SevenNet-l3i5 (machine-learned potential) run on NaAuRe2O8 [I-4] finished: V/N = 15.0 Å^3/atom
SCAN run on B2 nickel monosilicide [Pm-3m] finished: V/N = 10.8 Å^3/atom; vs measured: NiSi (Pnma): volume = 12.10 Å³/atom (diffraction)
MACE-MPA-0 (machine-learned potential) run on Ta5N6 [P6_3/mcm], (10-10) biaxial strain, ε = +1.5% finished: V/N = 11.4 Å^3/atom; vs measured: unstrained Ta5N6 (P63/mcm): volume = 10.92 Å³/atom (diffraction)
LDA run on CuBiH4 [Cmmm], external pressure of 3 GPa finished: V/N = 10.0 Å^3/atom
Stillinger-Weber (force field) run on Cd3ZnSeTe3 [R3m] finished: V/N = 30.9 Å^3/atom
LDA run on ordered Hf0.5Ti0.5O2 [I-4m2], external pressure of 10 GPa finished: V/N = 11.7 Å^3/atom
PET-MAD-S 1.6+D3(BJ) (machine-learned potential) run on BaGaGeH [P3m1] finished: V/N = 20.9 Å^3/atom
r2SCAN run on Ta3V3B8 [Cm], (001) biaxial strain, ε = -1.2% finished: V/N = 9.3 Å^3/atom